Comparing methods with experiment: lattice constant c

PrNi2Ge2 (I4/mmm). Calculations give 9.62 Å with PBEsol. In the lab it is 9.844 Å (CeAl2Ga2 type) and 9.83 Å (diffraction).

Ta2Be (I4/mcm). Calculations give 4.84 Å with PBEsol. In the lab it is 4.892 Å (CuAl2 type).

PrCo9Si4 (I4/mcm). Calculations give 11.48 Å with PBE. In the lab it is 11.513 Å (tetragonal derivative of NaZn13 type, x-ray diffraction).

Nd2O2S (P-3m1). Calculations give 6.806 Å with PBE and 6.694 Å with PBEsol. Experiment gives 6.79 Å (hexagonal) and 6.788 Å (powder XRD).

PdNiGe (P4/nmm). Calculations give 6.214 Å with r2SCAN, 6.21 Å with PBEsol and 6.297 Å with PBE. Measurements give 6.272 Å (PbFCl type, X-ray diffraction).

Pt3In2 (P63/mmc). Calculations give 13.7 Å with PBEsol and 13.84 Å with r2SCAN. In the lab it is 13.692 Å (hexagonal Pt3Tl2 type, 300 K, x-ray powder diffraction).

tetragonal CrB. Calculations give 15.66 Å with PBE, 15.54 Å with PBEsol and 15.6 Å with r2SCAN. In the lab it is 15.72 Å (MoB type (low-temperature modification)).

zircon-type LuPO4. Calculations give 5.893 Å with LDA, 5.953 Å with PBE0 and 5.952 Å with HSE06. In the lab it is 5.954 Å (diffraction), 5.955 Å (zircon) and 5.947 Å (diffraction).